Q: What does SOGGA give for rocksalt CoO ((110)-plane biaxial strain: +1.6%) (remark: not the ground state)?
A: The volume per atom is 8.9 Å³ per atom.
In experiments on unstrained CoO (Fm-3m), the volume is 9.71 Å³/atom (diffraction).

Task: estimate the DFT (PBEsol) result for Ti5Mo4 (space group P-3m1, No. 164) ((10-10)-plane biaxial strain: +1.2%).
Answer: volume per atom 15.7 Å³ per atom